Within r2SCAN, Co2IrGe3As3 [Pc] is found to have a bulk modulus B of 136 GPa.

In experiments on Hf3N4 (I-43d), the bulk modulus is 227 GPa (powder, compression measurements). hafnium(IV) nitride (Hf3N4) [Pnma] was studied in PBEsol, where its bulk modulus B equals 243 GPa.